DFT results

Task: estimate the r²SCAN result for Ba2GeO4 (I4/mmm) (on the lattice of Ba2SnO4) (remark: without LO-TO splitting).
Answer: highest zone-center phonon frequency 538 cm⁻¹

Task: estimate the GGA-PBEsol result for Ca3InAsO3 (P6_3/mmc) (remark: without LO-TO splitting).
Answer: highest zone-center phonon frequency 777 cm⁻¹

Q: What does PET-OMAD-S+D3(BJ) (machine-learned potential) give for CO2 (Pnma) (remark: without LO-TO splitting)?
A: The highest zone-center phonon frequency is 2386 cm⁻¹.
When CO2 (alpha-CO2 (cubic), Pa-3) is measured, the highest zone-centre phonon is 2344 cm⁻¹ (film, 65 K, infrared transmission spectroscopy).

Task: estimate the PET-OMAD-S (machine-learned potential) result for SrMg2InAl (I4mm) (remark: without LO-TO splitting).
Answer: highest zone-center phonon frequency 278 cm⁻¹

Q: What does SevenNet-l3i5 (machine-learned potential) give for ZnGeIn4O8 (R3m) (remark: without LO-TO splitting)?
A: The highest zone-center phonon frequency is 529 cm⁻¹.

Q: What does EAM (force field) give for AgCu (R-3m) (remark: without LO-TO splitting)?
A: The highest zone-center phonon frequency is 210 cm⁻¹.

Q: What does r²SCAN+D3(BJ) give for chalcopyrite CuBSe2 (I-42d) (+1.5% biaxial strain in the (001) plane, other dimensions held) (remark: without LO-TO splitting)?
A: The highest zone-center phonon frequency is 569 cm⁻¹.

Task: estimate the GFN1-xTB (tight binding) result for Cu3AgCl4 (I-42m) (+0.8% biaxial strain in the (001) plane) (remark: without LO-TO splitting).
Answer: highest zone-center phonon frequency 250 cm⁻¹